Crystal, Space group, Case, Functional, Volume per atom [A^3/atom], expt.
marcasite-type OsAs2, -, +1.5% biaxial strain in the (010) plane, DFT (PBEsol), 17.3, "unstrained OsAs2 (Pnnm): volume 16.66 Å³/atom (298 K, diffraction)"
orthorhombic WNb, Cmmm, -, DFT (r2SCAN), 16.8, -